Computed values

AlSc3 [P63/mmc, No. 194] by DFT-r2SCAN => formation energy from the elements -0.29 eV/atom
GeSe2O6 [P21/c, No. 14] by HSE06+D3 => formation energy from the elements -1.08 eV/atom
Lu2CaO4 [Cmcm, No. 63] by DFT-r2SCAN => formation energy from the elements -3.63 eV/atom
ZnCN2 [R-3m] by DFT-r2SCAN => formation energy from the elements -0.10 eV/atom
In11Cu2Ni4La5 [Cmmm, No. 65] by DFT-r2SCAN => formation energy from the elements -0.49 eV/atom
Ta5Ge2As [I4/mcm, No. 140] by r2SCAN+rVV10 => formation energy from the elements -0.41 eV/atom
AlZnON [Pca21, No. 29] by HSEsol => formation energy from the elements -1.65 eV/atom
dysprosium chloride (DyCl3) [C2/m, No. 12] by DFT-r2SCAN => formation energy from the elements -2.63 eV/atom [experiment: formation enthalpy = -989 kJ/mol (monoclinic AlCl3 type, 298 K, calorimetry)]
Hf2TaMn3 [P-3m1] by DFT-PBEsol => formation energy from the elements -0.14 eV/atom
ZrHfN2 [P4/mmm, No. 123] by DFT-r2SCAN => formation energy from the elements -1.91 eV/atom
AlGaP2 [P-4m2, No. 115] by DFT-r2SCAN => formation energy from the elements -0.63 eV/atom
distrontium rhodate (Sr2RhO4) [I41/acd, No. 142] by DFT-r2SCAN => formation energy from the elements -2.22 eV/atom
chalcopyrite silver indium telluride by r2SCAN+rVV10 => formation energy from the elements -0.33 eV/atom [experiment: formation enthalpy = -115.1 kJ/mol (powder, 298 K, solid-state EMF at 420-489 K)]
CuPt4Fe3 [P4/mmm, No. 123] by DFT-r2SCAN => formation energy from the elements -0.32 eV/atom
MnAl2O4 spinel [Fd-3m] by r2SCAN+U => formation energy from the elements -3.02 eV/atom [experiment: formation enthalpy = -2100 kJ/mol (298 K, thermochemical tables)]
Gd2EuS4 [I-42d, No. 122] by DFT-r2SCAN => formation energy from the elements -2.38 eV/atom